| Formula | Space group | Case | Functional | Remark | Result | expt. |
|---|---|---|---|---|---|---|
| thio-LISICON Li$_{4}$GeS$_{4}$ | - | - | r2SCANh | - | theoretical bandgap energy 3.64 eV | band gap 4.13 eV (orthorhombic) |
| ScTiVN3 | Imm2 | - | DFT (r2SCAN) | - | theoretical minimum vertical gap between the valence and conduction bands 0.55 eV | - |
| Ga$_{2}$AlAs$_{3}$ | Imm2 | - | DFT (r2SCAN) | - | volume per atom 22.8 Å³/atom | - |
| Co$_{2}$Rh | I4/mmm | - | r2SCAN+DMFT at 600 K with a fixed double counting, paramagnetic | - | charge gap of the paramagnetic DMFT solution 0.0 eV; largest equal-time local moment along one axis in DMFT 1.69 Bohr magnetons; largest long-time local moment (z component, paramagnetic DMFT) 1.04 Bohr magnetons | - |
| V2AlAs3 | P3 | - | r2SCAN+rVV10 | - | volume per atom 18.8 Å³/atom | - |
| PbGe3TeSe3 | Pm-3m | - | r2SCAN+rVV10 | - | compression modulus 58 GPa | - |
| CrTeBr | I4$_{1}$md | - | r2SCAN+rVV10 | - | maximum magnetic moment on an individual atom 3.18 Bohr magnetons; saturation magnetic polarisation J$_{s}$ 0.44 T; magnetic energy difference ΔE = E$_{other}$ − E$_{FM}$ (lowest-energy other order) 9 meV per magnetic atom | - |
| TiMo$_{4}$Ga$_{2}$ | P2/m | - | DFT (r2SCAN) | - | formation energy -0.24 eV/atom | - |
| CoRuO$_{4}$ | I4$_{1}$md | - | r2SCAN+U | - | volume per atom 9.6 Å³/atom | - |
| CrB$_{2}$ | R$\bar{3}$m | - | PBEsol, Reuss's bound at 300 K | - | Reuss-averaged bulk modulus at 300 K (PBEsol) 287.3 GPa | CrB2 (P6/mmm): bulk modulus 228 GPa |
| Co$_{3}$Sn$_{3}$As$_{4}$ | C2 | - | r2SCAN+rVV10 | - | maximum magnetic moment on an individual atom 0.92 Bohr magnetons; saturation magnetic polarisation J$_{s}$ 0.05 T; abs((N_↑ − N_↓)/(N_↑ + N_↓)) at E$_{F}$ 6 %; magnetic energy difference ΔE = E$_{other}$ − E$_{FM}$ (lowest-energy other order) 34 meV per magnetic atom | - |
| CaMg$_{3}$Nb$_{5}$ | P4/nmm | - | DFT (r2SCAN) | - | formation energy 0.01 eV/atom | - |
| SiI$_{4}$ | Pa$\bar{3}$ | - | DFT (r2SCAN) | - | volume per atom 46.6 Å³/atom | volume 42.98 Å³/atom (diffraction) |
| LaScSb | I4/mmm | - | r2SCAN+rVV10 | - | formation energy -1.05 eV/atom | - |
| MnFeO$_{2}$(OH) | P2$_{1}$/m | - | r2SCAN+U+rVV10 | - | formation energy -1.62 eV/atom | - |
| perovskite CaTcO$_{3}$ | - | - | DFT (r2SCAN) | - | formation energy -2.43 eV/atom | - |
| Li6LaAs3 | P63mc | (11-20) surface | DFT (r2SCAN) | perhaps lowered by a distortion | E$_{surf}$ 0.78 J/m2 | - |
| BaAlSn$_{3}$ | C2/m | - | DFT (r2SCAN) | - | formation energy -0.38 eV/atom | - |
| LiPtSn$_{2}$ | R$\bar{3}$m | spin-restricted | DFT (r2SCAN) | - | ρ 8.32 g/cm^3; cohesive energy E$_{c}$ 3.98 eV/atom; electronic density of states at the Fermi level N(E$_{F}$) 0.376 per eV per atom | - |
| Ra$_{4}$AcThMo$_{2}$O$_{12}$ | Cc | - | hybrid DFT (HSE06) | the magnetic order is undecided | net spin moment 0.00 Bohr magnetons per atom | - |
| trigonal FeMn₂O₉Sr₂Y | No. 143 | - | r2SCAN+U | - | formation energy -2.65 eV/atom | - |
| Ta$_{3}$MoNi$_{8}$Ga$_{4}$ | Pm$\bar{3}$m | - | DFT (r2SCAN) | - | formation energy -0.29 eV/atom | - |
| rhombohedral FeF$_{3}$(11$\bar{2}$0) | R$\bar{3}$c | - | r2SCAN+U | - | E$_{surf}$ 0.77 J/m2 | - |
| Ni2Pd2Au | P-3m1 | - | DFT (r2SCAN) | - | ρ 12.37 g/cm^3; energy above the lowest-energy combination of other phases 127 meV/atom; cohesive energy E$_{c}$ 4.11 eV/atom; electronic density of states at the Fermi level N(E$_{F}$) 0.48 per eV per atom | - |
| B$_{6}$S | Pbcm | - | r2SCAN+rVV10 | - | ρ 2.55 g/cm^3; energy above the lowest-energy combination of other phases 15 meV/atom; cohesive energy E$_{c}$ 6.14 eV/atom | - |
| Fe3MoO6 | R-3 | - | r2SCAN+U | - | formation energy -1.70 eV/atom | - |
| Sc$_{4}$PtGa$_{3}$ | Amm2 | - | DFT (r2SCAN) | - | formation energy -0.85 eV/atom | - |
| NaSbO3 | C2/c | - | DD-RSH-CAM with spin-orbit coupling | - | theoretical DD-RSH-CAM minimum direct gap minus fundamental gap 0.10 eV | - |
| Mg$_{2}$ScCr$_{3}$O$_{6}$(CO$_{3}$)$_{2}$ | P1 | - | DFT (r2SCAN) | - | volume per atom 10.1 Å³/atom | - |
| Mn$_{3}$Ni | P4/mmm | - | DFT (r2SCAN) | - | maximum magnetic moment on an individual atom 3.75 Bohr magnetons; saturation magnetic polarisation J$_{s}$ 1.04 T; abs((N_↑ − N_↓)/(N_↑ + N_↓)) at E$_{F}$ 29 %; magnetic energy difference ΔE = E$_{other}$ − E$_{FM}$ (lowest-energy other order) -148 meV per magnetic atom | - |
| YPaIr(210) | Pnma | - | DFT (r2SCAN) | - | E$_{surf}$ 1.35 J/m2 | - |
| LaFeO$_{3}$ | Cmcm | - | DFT (r2SCAN) | - | E(trial's own order) − E(lowest order found, collinear or not) 11.0 meV per magnetic atom; noncollinear stabilization energy with the crystal structure held fixed 4.3 meV per magnetic atom; spin-spin angle θ$_{ij}$ of the nearest noncollinear pair 113 °; E(lowest collinear) − E(noncollinear) 8.6 meV per magnetic atom; E(lowest coplanar or collinear) − E(noncoplanar) 0.0 meV per magnetic atom; magnetization allowing for noncollinear spins 0.00 T | - |